monoclinic Ga4BAs3Sb2 (Cm, monoclinic), Bi(Sb) (next to 2 B and 2 Ga), 1 out of 10 / r²SCAN+D3(BJ) / theoretical widest gap near the Fermi level 0.557 eV / theoretical gap between filled and empty levels 0.557 eV
monoclinic CdZn5SeTe5 (Cm, monoclinic), Vac(Te)⁰ (site 2 of 5), 36-site supercell / HSE06 (remark: doubtful: the step to a band edge, which was taken from another method's bands, may not hold here) / theoretical widest gap near the Fermi level 1.992 eV / theoretical gap between filled and empty levels 1.992 eV
rhombohedral Sn3Ge3Si8 (R3m, rhombohedral) / HSE06 / theoretical widest gap near the Fermi level 0.516 eV / theoretical gap between filled and empty levels 0.516 eV
monoclinic InAl2BP4 (Pm, monoclinic), In(B)⁰, 32-site supercell / HSE06 / theoretical widest gap near the Fermi level 1.577 eV / theoretical gap between filled and empty levels 1.577 eV
orthorhombic BaSrAl4O8 (Imm2, orthorhombic), H(O) (site 2 of 3), H doping level: 6.25% / r2SCAN / theoretical widest gap near the Fermi level 3.206 eV / theoretical gap between filled and empty levels 1.174 eV
TeS (P212121), neutral S-on-Te antisite (site 1 of 2), 32-atom cell / MN12-SX / theoretical widest gap near the Fermi level 1.664 eV / theoretical gap between filled and empty levels 1.664 eV
orthorhombic InGaPSb (I212121, orthorhombic), Sb(P)⁰, 32-site supercell / HSE06 / theoretical widest gap near the Fermi level 0.885 eV / theoretical gap between filled and empty levels 0.885 eV
monoclinic LaTl2P2S7 (C2/m, monoclinic), Zn(Tl) (3-fold site), Zn doping level: 25% / HSE06 / theoretical widest gap near the Fermi level 2.225 eV / theoretical gap between filled and empty levels 0.000 eV
monoclinic YAgW2O8 (C2/m, monoclinic), Vac(O)⁰ (site 4 of 5), 24-site supercell / WC / theoretical widest gap near the Fermi level 1.514 eV / theoretical gap between filled and empty levels 0.292 eV
Mg2SiO4 (P-3m1), Pt substituting for Si, 1 in 6 / HSE06 / theoretical widest gap near the Fermi level 3.958 eV / theoretical gap between filled and empty levels 3.958 eV [measured: undoped Mg2SiO4 (forsterite, Pnma): band gap 8.8 eV (298 K, approximate value)]
trigonal Fr3TeSe (P3, trigonal) / HSE06 / theoretical widest gap near the Fermi level 1.817 eV / theoretical gap between filled and empty levels 1.817 eV
monoclinic BaSrGeSe4 (P21/m, monoclinic), Pb(Ge), 1 out of 4 / DD-RSH-CAM / theoretical widest gap near the Fermi level 2.350 eV / theoretical gap between filled and empty levels 2.350 eV
monoclinic KGeF3 (P21/m, monoclinic) / r²SCANh / theoretical widest gap near the Fermi level 4.581 eV / theoretical gap between filled and empty levels 4.581 eV
rhombohedral BaCoSe2O8 (R-3, rhombohedral), Vac(O)⁰ (4-fold site), 36-site supercell / HSE06 / theoretical widest gap near the Fermi level 4.069 eV / theoretical gap between filled and empty levels 4.069 eV / net spin moment of the cell 9 μB / largest spin moment on one atom 2.708 μB
monoclinic Ba2SiTe4 (P21/m, monoclinic), La(Ba) (site 2 of 2), 1 out of 8 / TM (remark: doubtful: the cell may not be fully relaxed) / theoretical widest gap near the Fermi level 1.097 eV
BaTiO3 (C2221), Y substituting for Ba (site 1 of 2), 1 in 6 / SOGGA (remark: doubtful: the moment doesn't fit the electron count, so bands are partly filled on this k-mesh) / theoretical widest gap near the Fermi level 2.180 eV / theoretical gap between filled and empty levels 0.000 eV [measured: undoped BaTiO3 (tetragonal, P4mm): band gap 3.3 eV]
tetragonal CuGaBr4 (I-4, tetragonal), Vac(Br)⁰, 30-site supercell / DD-r²SCANH / theoretical widest gap near the Fermi level 3.071 eV / theoretical gap between filled and empty levels 3.071 eV / net spin moment of the cell 1 μB / largest spin moment on one atom 0.302 μB
Cs4LiNi5S8 (P1), middle pair / HISS (remark: doubtful) / theoretical widest gap near the Fermi level 1.874 eV
tetragonal Co2WSi3 (P-4m2, tetragonal) / HSE06 / theoretical widest gap near the Fermi level 0.601 eV / theoretical gap between filled and empty levels 0.601 eV
rock-salt PbSe (Fm-3m), Ta substituting for Pb, 1 in 16 / r²SCAN+rVV10 (remark: doubtful: the moment doesn't fit the electron count, so bands are partly filled on this k-mesh) / theoretical widest gap near the Fermi level 0.793 eV / theoretical gap between filled and empty levels 0.000 eV [measured: undoped PbSe (Fm-3m): band gap 0.26 eV (295 K, optical absorption edge)]
monoclinic InGaSSe (C2/m, monoclinic), In(i)⁰, 24-site supercell / LDA / theoretical widest gap near the Fermi level 0.398 eV / theoretical gap between filled and empty levels 0.000 eV
orthorhombic La2HfO5 (Cmcm, orthorhombic) / HSE06 / theoretical widest gap near the Fermi level 5.046 eV / theoretical gap between filled and empty levels 5.046 eV
MnTeMoO6, free-standing 2D crystal / r²SCAN+rVV10 / theoretical widest gap near the Fermi level 1.581 eV / theoretical gap between filled and empty levels 1.581 eV
orthorhombic BaMgF4 (Cmc21, orthorhombic), Cl(F) (site 3 of 4), Cl doping level: 6.25% / HSE06 / theoretical widest gap near the Fermi level 7.807 eV / theoretical gap between filled and empty levels 7.807 eV [measured: undoped BaMgF4 (Cmc21): optical gap 9.5 eV (absorption onset from transmission and excitation spectra)]
monoclinic Y2Si2O7 (P21/m, monoclinic), Lu(Y), 1 out of 8 / PBEsol (remark: doubtful: the cell isn't fully relaxed) / theoretical widest gap near the Fermi level 5.167 eV / theoretical gap between filled and empty levels 5.167 eV
Pb6SnTe7 (R-3), Bi substituting for Te (next to 5 Pb and 1 Sn), 1 in 14 / r2SCAN (remark: doubtful: the cells may differ in a second way, such as a distortion that only some of them made, so their differences needn't come from the stated change) / theoretical widest gap near the Fermi level 0.729 eV
monoclinic InAlB2N4 (Pm, monoclinic), Vac(B)⁰ (site 1 of 2), 32-site supercell / HSE06 / theoretical widest gap near the Fermi level 1.903 eV / theoretical gap between filled and empty levels 0.486 eV / net spin moment of the cell 3 μB / largest spin moment on one atom 0.543 μB
trigonal GaAlSeS (P3m1, trigonal), S(Se)⁰, 36-site supercell / LDA / theoretical widest gap near the Fermi level 1.288 eV / theoretical gap between filled and empty levels 1.288 eV
tetragonal Cu2MoTe4 (I-4, tetragonal), Mo(Cu)⁰, 35-site supercell / DD-RSH-CAM / theoretical widest gap near the Fermi level 0.856 eV / theoretical gap between filled and empty levels 0.856 eV / net spin moment of the cell 1 μB / largest spin moment on one atom 0.801 μB
tetragonal In2Ga2AlN5 (I-4m2, tetragonal), Ga(In)⁰, 50-site supercell / GW (G₀W₀@PBE) / theoretical widest gap near the Fermi level 1.370 eV / theoretical gap between filled and empty levels 1.370 eV
InGaAl3P5 (Cm), neutral In interstitial, 30-atom cell / mBEEF / theoretical widest gap near the Fermi level 0.454 eV / theoretical gap between filled and empty levels 0.000 eV
HfSnO4 (I-4m2), neutral Hf vacancy, 30-atom cell / DD-r²SCANH / theoretical widest gap near the Fermi level 1.916 eV / theoretical gap between filled and empty levels 0.000 eV / net spin moment of the cell 4 μB / largest spin moment on one atom 0.753 μB